Simulation summary

Formula  Symmetry  Case  Theory  Remark  Result  experiment
Hf7 N2 O11  P1, triclinic  -  r2SCAN+rVV10  -  volume 11.3 Å³/atom  -
Pb4BiMg2Nb3O20  Amm2  -  DFT-r2SCAN  -  formation energy -1.87 eV/atom  -
spinel-type lithium molybdate  -  -  r2SCAN+U+rVV10  -  bulk modulus 77 GPa  -
Al1 Li1 O4 Zn2  Pmn2_1, orthorhombic  -  a hybrid's calculation of manganese's light (HSE06 ΔSCF on r2SCAN+U's structure, scaled to measurement)  -  energy of Mn²⁺'s emission 2.35 eV  -
hexagonal pentatitanium trisilicide  -  (0001) facet  DFT-r2SCAN  on the Ti side of (0001), next to Ti  barrier to splitting adsorbed H2O in r2SCAN 0.22 eV; energy of H2O's fragments side by side in r2SCAN -2.67 eV; transition-state energy for splitting H2O in r2SCAN -0.77 eV  -
AgAsS2  R-3  -  r2SCAN+rVV10  -  density 4.52 g/cm³; energy above competing phases 107 meV/atom; cohesive energy 3.17 eV/atom  density = 4.77 g/cm³ (trechmannite, synthetic, X-ray density)
Mn1 Ni2 Pd3  P-3m1, trigonal  -  DFT-r2SCAN  -  magnetic moment 1.10 μB/atom  -
Al4 Au2 Co1 Os2  I4/mmm, tetragonal  -  DFT-r2SCAN  -  largest atomic moment 0.87 μB; magnetisation 0.00 T; size of the spin polarisation at Fermi level 0.00 %; lead of parallel spins over the best other order -11 meV per magnetic atom  -
As2 Co1 Li1 Mg2  P-4m2, tetragonal  -  r2SCAN+rVV10  -  formation energy -0.46 eV/atom  -
F3 H2 N1 Zn2  P2_1/m, monoclinic  gap: HSE06  the Bethe-Salpeter equation (on r2SCAN's bands, from HSE06's gap)  -  photon energy of the first bright exciton (counted from HSE06's gap) 4.06 eV  -
Al2 Ga1 Ta1  I4/mmm, tetragonal  (112) facet  DFT-r2SCAN  -  surface energy 1.67 J/m2  -
Cd4 Mg1 Se5  I-4, tetragonal  -  r2SCAN+rVV10  -  density 5.17 g/cm³; energy above competing phases 6 meV/atom; cohesive energy 2.93 eV/atom  -
KNaBa7Al12O24Te  R3m  -  DFT-r2SCAN  -  formation energy -3.12 eV/atom  -
Ga3 P1 Se3  Cmc2_1, orthorhombic  -  r2SCAN+rVV10  -  formation energy -0.62 eV/atom  -
Hg1 K2  P6_3/mmc, hexagonal  (10-10) facet  r2SCAN+rVV10  -  surface energy 0.07 J/m2  -
S8 Ta1 V4  Cm, monoclinic  -  DFT-r2SCAN  -  shear modulus 43 GPa; Young's modulus 99 GPa  -
Ag1 B3 O5  P2_12_12_1, orthorhombic  -  DFT-HSE06  -  volume 12.6 Å³/atom  -
Al7 Ga6 Sb13  R3, rhombohedral  -  DFT-HSE06  -  calculated band gap 1.46 eV  -
Mo6 O12 Pb1  I4/m, tetragonal  -  DFT-HSE06  -  formation energy -1.81 eV/atom  -
Ru2ZrGe  Fm-3m  -  DFT-HSE06  -  formation energy -0.88 eV/atom  -
O40 Ru12 Sr7  C2/m, monoclinic  -  DFT-r2SCAN  -  magnetic moment 0.00 μB/atom  -
CaMo3Se4  P-1  -  DFT-HSE06  -  calculated band gap 1.69 eV  -
β-selenium dioxide  -  -  DFT-HSE06  -  calculated band gap 5.20 eV  -
F6 Hg1 Sn1  R-3, rhombohedral  (2-1-16) facet  r2SCAN+rVV10  -  surface energy 0.57 J/m2  -